| Formula | Space group | System | Method | Remark | Result | experiment |
|---|---|---|---|---|---|---|
| CuPd | Pm-3m | - | RPBE | - | a 3.046 Å | a = 2.988 Å |
| cubic scandium sesquioxide | - | pair made of a fluorine substitutional on oxygen and a fluorine substitutional on oxygen (F<sub>O</sub>–F<sub>O</sub>), charge -2, atom: Sc with 4 O at 2.05 to 2.27 Å and 1 F at 2.13 Å, 1.9 Å from the defect | HSE06 ΔSCF on r²SCAN geometries | such values missed their lab check, which had only other elements | Sc 2p binding energy shift with respect to the corresponding site in the pristine bulk -3.68 eV; ΔE<sub>B</sub>(Sc 2p) relative to the perfect-crystal Sc site average -3.71 eV | - |
| BAs (F-43m) with 3.12% of the B atoms replaced by Mg (1.1×10²¹ cm⁻³) | - | periodic dopants in the neutral charge state, lattice vectors of the r2SCAN-relaxed undoped host, spin-orbit effects omitted | TASK on r²SCAN geometries | not checked against measurements; the mass is rough, as the band is strongly mixed | Fermi velocity relative to that of the undoped band, corrected for supercell zone folding 0.87 | - |
| GeO<sub>2</sub>(110) (rutile, P4_2/mnm, clean surface) | - | etch step *GeCl2 + HCl(g) → *GeCl2-Cl + H (on 1 O) (HCl splitting its H-Cl bond; once the site has reacted with 2 HCl), in-plane cell area of 1.07 nm² | r²SCAN+rVV10 | sensitive to the slab's thickness; charges from the smooth valence density | Bader charge of the reacting Ge atom at the transition state 2.13 e; Bader charge of the reacting O atom at the transition state -1.25 e; Bader charge of the reacting Cl atom at the transition state -0.51 e; Bader charge of the reacting H atom at the transition state 0.56 e | - |
| amorphous In-Ga oxide (In:Ga = 1:1) | - | Ga atom (bonded to 4 O; 3.45 Å from the defect) at an O vacancy holding one H (charge +1; as H on metal; the missing O was bonded to 2 In and 2 Ga; nearest metals Ga at 2.1 Å, In at 2.2 Å, Ga at 2.4 Å, In at 2.9 Å and In at 3.4 Å) | LAK on r²SCAN geometries | such values missed their lab check; a learned potential made the glass; the structure isn't a minimum in HSE06 | quadrupole interaction constant C_Q of the ⁷¹Ga nucleus -20.3 MHz | - |
| Ta<sub>5</sub>N<sub>6</sub> | P6<sub>3</sub>/mcm | Sc<sub>i</sub> migration | PBEsol on r²SCAN geometries | not checked against measurements; a lower path may be missing; may be a little too low, as the path may rely on the cell's periodic images | migration barrier within the (001) plane 4.86 eV; E<sub>m</sub> (3D), upper bound 7.18 eV; dissolution energy of Sc at the rate-limiting saddle point (reference: bulk scandium) 3.24 eV | - |
| V_N carrying 2 extra H atoms near the Al<sub>2</sub>O<sub>3</sub>/GaN(0001) heterointerface | - | 1.5 Å into the GaN from its (0001) gallium-face interface with Al<sub>2</sub>O<sub>3</sub> (interface 1) | DFT-r2SCAN | one site in one model; the defect moves or rebonds away from this site; includes a wider rearrangement of the stack; the passivant doesn't stay bonded at the defect; its depth differs with its charge; not checked against measurements | passivation energy referenced to molecular H<sub>2</sub> (negative = exothermic, E<sub>F</sub> at mid-gap of GaN) 0.94 eV | - |
| α-cristobalite SiO2(101) with 4.9 single silanols per nm² | - | reaction O-Ni(C5H5)* + H2S → O-Ni(SH)* + CpH (co-reactant's ligand exchange; following O-H* + NiCp2 → O-Ni(C5H5)* + CpH; the grafted Ni is bonded to one O of the surface), 1.63 nm² cell | r²SCAN+rVV10 | - | Bader charge of the reacting Ni atom at the transition state 0.85 e; Bader charge of the reacting S atom at the transition state -0.35 e; Bader charge of the reacting H atom at the transition state 0.02 e | - |
| (2×2)-O/Ru(0001), 0.25 ML in hcp hollow sites | - | band of the C-H stretch of CH bonded to two C and Pt (the lower in wavenumber of 2 such; one mode per cell) at the reacting site after the step Pt(MeCp)Me3 → Pt(MeCp)Me2* + Me*, simulation cell of 1.0 nm² | r²SCAN+rVV10 | not checked against measurements; the product may have lower forms | IR intensity per cell with the field normal to the surface 0.5 km/mol | - |
| β-phase Ga<sub>2</sub>O<sub>3</sub>(010), clean and reconstructed | - | recoil ejection of Ga from the surface, T = 0 K, cell area A = 1.37 nm², outward recoil ⊥ surface, Ga bound to 4 substrate O atoms, height −0.29 Å relative to the topmost atom | DFT-r2SCAN | not checked against measurements | energy to remove a neutral Ga atom to infinity without relaxation 11.19 eV | - |
| wurtzite aluminium nitride | P6<sub>3</sub>mc | pair made of a calcium substitutional on aluminum and a carbon substitutional on nitrogen (Ca<sub>Al</sub>–C<sub>N</sub>), charge +1, spin 1/2, about Cs symmetry, nucleus: C with 3 Al at 1.97 to 1.98 Å and 1 Ca at 2.31 Å, part of the defect, 3.75 Å from the atom with the most spin | DFT-HSE06 | this charge is never the stable one | smallest-magnitude principal value of the ¹³C hyperfine tensor -0.53 MHz; ¹³C hyperfine tensor eigenvalue with the second-largest absolute value 60.9 MHz; ¹³C hyperfine principal value A<sub>zz</sub> (largest in magnitude) -64.6 MHz; core-polarization contribution to the ¹³C isotropic hyperfine coupling constant 0.37 MHz | - |
| ZnEt2 adsorbed on GaN(10-10), with one F on each top Ga and one H on each top N | - | molecular adsorption, coverage 1.01 nm⁻² | r²SCAN+rVV10 | not checked against measurements | adsorption energy E<sub>ads</sub> (negative = exothermic) -0.90 eV | - |
| CuCl* → Cu* + Cl*, θ-CuAl<sub>2</sub>(001), Al-terminated, 5.5 Cu·nm⁻² pre-adsorbed | - | A = 1.46 nm² | rev-vdW-DF2 | the layer has a lower arrangement that the search missed; the surface itself rearranges; the layer rearranges into a lower form than its reference; a lower path, on which other bonds change too, may exist | length of the breaking Cu-Cl bond in the transition state 3.03 Å; ν‡ (magnitude of the imaginary frequency, fixed slab) 60 1/cm; net atomic Bader charges summed over the adsorbate in the transition state -1.34 e; ZPE correction to the forward barrier -0.01 eV | - |
| Si_Hf near the a-HfO<sub>2</sub>/a-InGaZn<sub>4</sub>O<sub>7</sub> interface | - | 7-coordinated site (all O) in amorphous HfO<sub>2</sub>, 2.5 Å away from interface 1 | HISS | one site in one model; includes a wider rearrangement of the stack; involves a charge at which the stack's own anions bond to each other; not converged with the cell's size; the same calculation in HSE06 missed its lab check | thermodynamic transition level ε(+2/0) relative to the valence band maximum of amorphous InGaZn<sub>4</sub>O<sub>7</sub> 2.12 eV | - |
| a Si vacancy near the interface of HfO2 on Si(001) | - | 3.1 Å into the Si from interface 1, the upper (001) face of Si against HfO2 | DFT-HSE06 | one site in one model; includes a wider rearrangement of the stack; this method missed its lab check | (0/-2) charge transition level above the Si VBM 1.08 eV | - |
| monoclinic ZrO2 | P21/c | Si on Zr's site next to Ti on Zr's site, charge -1, spin 1/2, about C1 symmetry, nucleus: Zr with 7 O at 2.06 to 2.29 Å, 3.34 Å from the atom with the most spin | PBEsol on HSE06 geometries | hardly checked against measurements for such a metal; the isotropic part is numerically unsure by about 3 MHz; the isotropic part lacks core polarization | isotropic ⁹¹Zr HFCC -4.85 MHz | - |